How well do first-principles methods describe LiAg2Ge (Fm-3m)?

Lattice constant a
- calculated, DFT-PBEsol: 6.3 Å
- calculated, DFT-r2SCAN: 6.365 Å
- calculated, DFT-PBE: 6.431 Å
- expt.: 6.326 Å (diffraction)

Volume
- calculated, DFT-r2SCAN: 16.09 Å³/atom
- calculated, SCAN: 15.81 Å³/atom
- calculated, SevenNet-l3i5 (machine-learned potential): 16.7 Å³/atom
- calculated, DFT-HSE06: 16.27 Å³/atom
- calculated, DFT-PBE: 16.63 Å³/atom
- calculated, r²SCAN-L: 16.51 Å³/atom
- calculated, PW91: 16.67 Å³/atom
- calculated, PET-OMAD-S (machine-learned potential): 15.59 Å³/atom
- calculated, PET-MAD-S 1.6 (machine-learned potential): 16.13 Å³/atom
- calculated, DFT (LDA): 15.03 Å³/atom
- calculated, DFT-PBEsol: 15.63 Å³/atom
- calculated, MACE-MPA-0 (machine-learned potential): 16.51 Å³/atom
- calculated, PET-OMat-S (machine-learned potential): 16.67 Å³/atom
- calculated, AM05: 15.63 Å³/atom
- expt.: 15.82 Å³/atom (diffraction)